{"compound": "ReS3SeV", "space_group": "No. 156", "method": "rSCAN", "magnetic moment per atom [μB per atom]": 0.23}
{"compound": "ordered SnS1.75Se0.25", "space_group": "No. 6", "method": "LDA", "remark": "doubtful: it includes the strain energy of another functional's geometry", "formation energy per atom [eV atom⁻¹]": -0.49}
{"compound": "Zn3CoBr8", "system": "sheet", "method": "r²SCAN", "lattice parameter a [Å]": 7.505, "mean nearest-neighbour distance [Å]": 2.606, "thickness d from the bottommost to the topmost atom [Å]": 2.957}
{"compound": "La2Sb", "space_group": "No. 139", "method": "vdW-DF2", "atomic volume [Å³ per atom]": 36.4, "lab value": "volume = 32.32 Å³/atom (diffraction)"}
{"compound": "GeSi7Sn4", "space_group": "No. 8", "system": "+2% uniaxial strain along [010]", "method": "r²SCAN", "lattice parameter a [Å]": 17.92, "unit-cell edge length b [Å]": 4.191, "cell length c [Å]": 8.280, "theoretical density [g/cm^3]": 4.094, "mean nearest-neighbour distance [Å]": 2.464, "shortest Si nearest-neighbour distance [Å]": 2.369}
{"compound": "Hf3N4Nb", "space_group": "No. 221", "method": "GGA-PBE", "theoretical density [g/cm^3]": 12.41, "mean nearest-neighbour distance [Å]": 2.254, "lattice parameter a [Å]": 4.507, "average of the 6 shortest interatomic distances from the Hf site [Å]": 2.254}
{"compound": "Ta2TiVC4", "space_group": "C2/m", "system": "-2.4% uniaxial strain along [010]", "method": "GGA-PBEsol", "maximum distance from Ta to its first-shell neighbors [Å]": 2.209, "mean strain normal to the load axis [%]": 0.584}
{"compound": "BInN2", "space_group": "No. 160", "method": "PET-OMAD-S (machine-learned potential)", "formation energy per atom [eV atom⁻¹]": 0.04}
{"compound": "KS2Y", "space_group": "No. 166", "method": "GGA-PBEsol", "atomic volume [Å³ per atom]": 25.1, "lab value": "volume = 25.54 Å³/atom (293 K, diffraction)"}
{"compound": "ordered WTiS3.5Se0.5", "space_group": "No. 6", "method": "rev-vdW-DF2", "D(E) averaged from about 0.4 eV below to about 0.4 eV above EF [states/eV per atom]": 0.513}
{"compound": "Cr2Te3", "space_group": "No. 163", "system": "+1% biaxial strain in the (0001) plane", "method": "GGA-PBEsol", "remark": "doubtful: the average over energy may be far from the value at the Fermi level itself, and can even change the other way", "D(E) averaged from about 0.4 eV below to about 0.4 eV above EF [states/eV per atom]": 0.409}
{"compound": "HfO8Ti2V", "space_group": "No. 47", "system": "+2% uniaxial strain along [001]", "method": "MACE-MPA-0 (machine-learned potential)", "atomic volume [Å³ per atom]": 11.3}
{"compound": "Ru3PtTiSi5", "space_group": "P4mm", "method": "MACE-MPA-0 (machine-learned potential)", "remark": "without LO-TO splitting", "top zone-centre optical mode [cm-1]": 390}
{"compound": "ordered AlTe0.5Se0.5", "space_group": "No. 160", "method": "PBE+D4", "reciprocal of the direction-averaged inverse hole effective mass [m₀]": 0.325, "Hill shear modulus [GPa]": 17.36, "E_Hill [GPa]": 43.43, "C11 [GPa]": 81.58, "C12 [GPa]": 21.48}
{"compound": "cubic TeZn", "method": "r²SCAN", "calculated direct band gap [eV]": 1.790, "lab value": "band gap = 2.26 eV (298 K)"}
{"compound": "Al2B3N4P", "space_group": "Cm", "method": "rev-vdW-DF2", "CBM effective mass [m₀]": 0.77}